According to r²SCAN+rVV10, monoclinic LiBO2 (space group No. 15) has a modulus of rigidity of 53 GPa and a Young's modulus of 128 GPa.
At the DFT-PBE level, tetragonal YLi2RbF6 (space group No. 85) shows a magnetic moment of 0.00 Bohr magnetons per atom.
According to r²SCANh, BaZnGe2S6 (space group P1) has a V/N of 23.5 A^3/atom.
At the DFT-r2SCAN level, hexagonal MoNbLi2O4 (space group No. 187) shows an E_form of -2.24 eV atom⁻¹.
According to DFT-HSE06, hexagonal Bi2AuBa2Li (space group No. 187) has an E_form of -0.95 eV atom⁻¹.
As measured, VLi7N4 (P42/nmc) has a volume of 9.29 Å³/atom (diffraction). According to DFT-r2SCAN, cubic VLi7N4 (space group No. 215) has a V/N of 9.1 A^3/atom.
According to DFT-PBE, orthorhombic Fe2H (space group No. 58) has a mass density of 7.78 g/cm^3, a formation energy with respect to competing phases of 76 meV per atom, a crystal binding energy relative to isolated atoms of 3.96 eV atom⁻¹ and a DOS at EF of 0.81 per eV per atom.
According to DFT-HSE06, RbLuF4 (space group Cmcm) has an E_form of -3.79 eV atom⁻¹.
According to r²SCAN+rVV10, K2AgBi (space group Cmcm) has a modulus of rigidity of 9.4 GPa and a Young's modulus of 24.3 GPa.
According to DFT-r2SCAN, hexagonal InTiB (space group No. 194) has an E_form of -0.59 eV atom⁻¹.
At the DFT-r2SCAN level, tetragonal Cs2NiC3N3 (space group No. 82) shows an E_form of -0.27 eV atom⁻¹.
At the DFT-r2SCAN level, NaCaCu2P2 (space group P63/mmc) shows a magnetic moment of 0.00 Bohr magnetons per atom.
At the rev-vdW-DF2 level, triclinic SnP2Se2S4 (space group No. 1) shows an E_form of -0.25 eV atom⁻¹.
At the r²SCAN+U level, K4MgCr2F11 (space group Pmma) shows a V/N of 14.8 A^3/atom.
According to DFT-r2SCAN, trigonal CuCaLiF6 (space group No. 163) has a V/N of 11.9 A^3/atom.
At the DFT-r2SCAN level, YMnFeO4 (space group C2/m) shows an energy gain of noncollinear order over the lowest collinear state of 0.0 meV per magnetic atom, a frozen-geometry noncollinear (NCL) energy gain of 0.0 meV per magnetic atom, an energy gain of noncoplanar order over the lowest coplanar or collinear state of 0.0 meV per magnetic atom, an energy gain of the lowest magnetic state found (collinear or noncollinear) over the trial's own order of 0.0 meV per magnetic atom, a net magnetisation per magnetic atom with non-collinear spins allowed of 0.00 Bohr magnetons and a magnetisation with non-collinear order allowed of 0.00 T.